First-principles data

rhombohedral Ni3Zn3Ge in R-3m, #166; r²SCAN; mean atomic volume 13 Å3/atom
trigonal Hg6S5Se in P31m, #157; HSE12; calculated band-gap energy 0.7 eV
hexagonal tungsten disulphide (WS2) in P63mc, #186; rev-vdW-DF2; lowest ω_opt(Γ) (< 0 if imaginary) 24.88 cm-1
monoclinic Rb2PbCd2Te4 in C2/m, #12; HISS; lowest ω_opt(Γ) (< 0 if imaginary) 30.52 cm-1
BaLu2O4 in Fd-3m; HSE (remark: without LO-TO splitting); highest phonon wavenumber at q = 0 (without LO–TO splitting) 592 cm-1
hexagonal barium monoxide (BaO) in P63mc, #186; r2SCAN+D3(BJ)-ATM; static relative permittivity 15 [expt.: BaO (Fm-3m): static permittivity = 31.1 (two-terminal capacitance at 1 MHz)]
hexagonal Pd2Ge in P-62m, #189; PET-OMat-S (machine-learned potential); enthalpy of formation -0.5 eV per atom
tetragonal Ru2Al3 in I4/mmm, #139, -4.5% equibiaxial strain in (110); OFR2; N(E) within ~0.2 eV of EF 0.243 states/eV per atom; strain energy Es 82.10 meV/atom; mean in-plane stress σ∥ (positive = tensile) -23.64 GPa
monoclinic GaAl4BN6 in Cm, #8; PBEsol+D3(BJ); calculated Eg (direct) 3.690 eV
trigonal SrMgAg2Zn2 in P-3m1, #164; HISS; lowest ω_opt(Γ) (< 0 if imaginary) 62.25 cm-1
trigonal IrAl3 in P-3m1, #164; revTPSS (remark: doubtful); average band velocity magnitude at EF 5.542 10⁵ m/s
orthorhombic scandium arsenate (ScAsO4) in Pbcn, #60; HSE; enthalpy of formation -2.3 eV per atom
trigonal Zr2SSe3 in P-3m1, #164; r2SCAN+rVV10 (remark: without LO-TO splitting); highest phonon wavenumber at q = 0 (without LO–TO splitting) 311 cm-1
monoclinic aluminium telluride (Al2Te3) in Cc, #9; r²SCAN; direction-averaged optical dielectric constant 7.094; orientationally averaged refractive index in the long-wavelength limit 2.663
cubic Mg2ScZn in F-43m, #216; PET-OMat-S (machine-learned potential); lowest ω_opt(Γ) (< 0 if imaginary) 133.0 cm-1
tetragonal Zr2TiNi in P4mm, #99; MACE-MPA-0 (machine-learned potential); mean atomic volume 18 Å3/atom